- AgMgCa4 [P4/mmm, tetragonal]: AM05 DOS near EF (about ±0.2 eV) 0.979 states/eV per atom
- Ta2Pb [I4/mmm]: PBEsol DOS near EF (about ±0.2 eV) 0.427 states/eV per atom, mean magnitude of the group velocity on the Fermi surface 5.260 10⁵ m/s
- RuMoTaHf [P4mm, tetragonal]: PBEsol DOS near EF (about ±0.2 eV) 0.740 states/eV per atom, mean magnitude of the group velocity on the Fermi surface 4.056 10⁵ m/s, arithmetic mean of the Voigt and Reuss shear moduli 88.37 GPa, E_Hill 234.2 GPa, single-crystal elastic constant C11 361.6 GPa, single-crystal elastic constant C12 173.4 GPa
- ordered Au2Sn0.5Si0.5Bi2 [Pm, monoclinic], +1.5% biaxial strain in (001), no Poisson relaxation: OFR2 DOS near EF (about ±0.2 eV) 0.469 states/eV per atom
- BiTi2Zr2Sb [I4mm, tetragonal]: WC DOS near EF (about ±0.2 eV) 0.686 states/eV per atom
- NbWC2 [Amm2, orthorhombic], cell parameters taken from WMoC2: HSE06 DOS near EF (about ±0.2 eV) 0.484 states/eV per atom
- NiNb5 [Cmmm, orthorhombic], P = 20 GPa: LDA DOS near EF (about ±0.2 eV) 0.908 states/eV per atom
- rhombohedral LaFeO3 [R-3c], -2.4% biaxial strain in the (0001) plane: BEEF-vdW DOS near EF (about ±0.2 eV) 0.567 states/eV per atom, spin polarization near EF -61.55 %, highest spin magnetic moment among all atomic sites 2.876 μ_B; vs experiment: unstrained LaFeO3 (Pnma): ordered moment 3.77 μB (powder, for Fe, time-of-flight neutron diffraction)
- Hf2ZrB6 [P6/mmm, hexagonal]: r2SCAN DOS near EF (about ±0.2 eV) 0.091 states/eV per atom
- Mo5Ta [Cmmm, orthorhombic], P = 5 GPa: WC DOS near EF (about ±0.2 eV) 0.505 states/eV per atom
- Nb4B2SnP [P-6m2, hexagonal]: rSCAN DOS near EF (about ±0.2 eV) 0.371 states/eV per atom
- NbZr2 [I4/mmm, tetragonal]: LAK DOS near EF (about ±0.2 eV) 1.748 states/eV per atom, mean magnitude of the group velocity on the Fermi surface 3.178 10⁵ m/s
- MoNbZr [P3m1, trigonal]: HSE06 DOS near EF (about ±0.2 eV) 0.674 states/eV per atom, mean magnitude of the group velocity on the Fermi surface 5.545 10⁵ m/s
- SnInSb [P3m1, trigonal]: LDA DOS near EF (about ±0.2 eV) 0.379 states/eV per atom, mean magnitude of the group velocity on the Fermi surface 9.636 10⁵ m/s
- ScGe [Cmcm], +1.5% shear strain between [001] and [100]: HISS DOS near EF (about ±0.2 eV) 0.363 states/eV per atom, mean magnitude of the group velocity on the Fermi surface 6.250 10⁵ m/s, energy difference ΔE with respect to the unstrained lattice 1.463 meV/atom, shearing stress (τ) 1.657 GPa
- Hf3Ru2Ni [P4/mmm]: optB88-vdW DOS near EF (about ±0.2 eV) 0.699 states/eV per atom
- InZnHfSc [P4mm, tetragonal]: r2SCAN DOS near EF (about ±0.2 eV) 0.655 states/eV per atom, mean magnitude of the group velocity on the Fermi surface 2.606 10⁵ m/s, Drude ħω_p (rms average over x, y and z) 2.790 eV, Drude plasma frequency for light polarized in the basal plane 3.046 eV, free-carrier plasma energy in the c direction 2.187 eV, directionally averaged resistivity–mean free path product 20.15 10⁻¹⁶ Ω m²
- GaLuCaSi [Amm2, orthorhombic]: LDA DOS near EF (about ±0.2 eV) 0.682 states/eV per atom
- Zr2Rh6B [Fm-3m]: LDA DOS near EF (about ±0.2 eV) 0.625 states/eV per atom
- Ag4ScZr3 [I4mm, tetragonal]: HSE12 DOS near EF (about ±0.2 eV) 0.458 states/eV per atom
- InCu2Mg3 [P4/mmm, tetragonal], cell parameters taken from Mg3Pd2In: r²SCAN+SOC DOS near EF (about ±0.2 eV) 0.292 states/eV per atom
- Ga2Co2Sr [I4/mmm, tetragonal]: PBEsol DOS near EF (about ±0.2 eV) 0.422 states/eV per atom, arithmetic mean of the Voigt and Reuss shear moduli 38.26 GPa, E_Hill 97.45 GPa, single-crystal elastic constant C11 144.9 GPa, single-crystal elastic constant C12 42.87 GPa, single-crystal elastic constant C13 50.95 GPa
- WTa2CN2 [Amm2, orthorhombic]: LDA DOS near EF (about ±0.2 eV) 0.102 states/eV per atom
- AuPdBa2P2 [P-6m2, hexagonal]: rev-vdW-DF2 (remark: doubtful: the average over energy may be far from the value at the Fermi level itself, and can even change the other way) DOS near EF (about ±0.2 eV) 0.220 states/eV per atom